TM run on TiRh2Ge2 [I4/mmm], +3% biaxial strain in the (001) plane finished: theoretical bandgap energy = 0.00 eV
PBEsol run on BiIn2AgS2 [I-4m2, #119] (remark: without LO-TO splitting) finished: top zone-centre optical mode = 260 cm⁻¹
HISS run on Ti3O [R-3c, #167] finished: density of states within about 0.2 eV of the Fermi energy = 0.273 states/eV per atom
HSE06 run on YRhPtAu [Pmmm] finished: formation energy = -0.90 eV atom⁻¹
PBEsol run on BaGaAlSe4 [P4/nbm], +1.5% biaxial strain in the (001) plane, other dimensions held finished: strain energy = 2.061 meV atom⁻¹, mean in-plane normal stress in the tension-positive convention = 0.927 GPa
HSE06 run on zinc orthotitanate (Zn2TiO4) [P-3m1, #164] finished: atomic volume = 11.5 Å^3/atom; vs expt.: Zn2TiO4 (P4322): volume = 10.81 Å³/atom (diffraction)
vdW-DF3-opt2 run on niobium diboride (NbB2) [I4_1/amd, #141] finished: atomic volume = 9.2 Å^3/atom
MACE-MPA-0 (machine-learned potential) run on PtCu [P4/mmm, #123] finished: lowest zone-center optical phonon frequency (negative if imaginary) = 148.0 cm⁻¹
HSE06 run on SnSi2 [I4_1/amd, #141], -1.5% biaxial strain in the (001) plane finished: theoretical smallest valence-to-conduction band gap at the same k-point = 0.690 eV
r²SCAN run on copper germanium telluride (Cu2GeTe3) [Imm2, #44] finished: cell length a = 4.288 angstrom, lattice parameter b = 12.65 angstrom, unit-cell parameter c = 5.932 angstrom, theoretical density = 6.013 g/cc, average nearest-neighbor distance = 2.567 angstrom; vs expt.: a = 4.212 Å (X-ray powder diffraction, on the paper's own axes); Cu2GeTe3 (phase not stated): density = 5.92 g/cm³
HSE06 run on In2SeBrCl3 [Fmm2, #42] finished: theoretical density = 3.500 g/cc, average nearest-neighbor distance = 2.717 angstrom, cell length a = 8.581 angstrom, lattice parameter b = 10.64 angstrom, unit-cell parameter c = 10.28 angstrom, average Cl nearest-neighbor distance = 2.439 angstrom
PBEsol run on ZrSrSi2O7 [C2, #5] finished: atomic volume = 12.9 Å^3/atom; vs expt.: ZrSrSi2O7 (P21/c): volume = 13.28 Å³/atom (295 K, diffraction)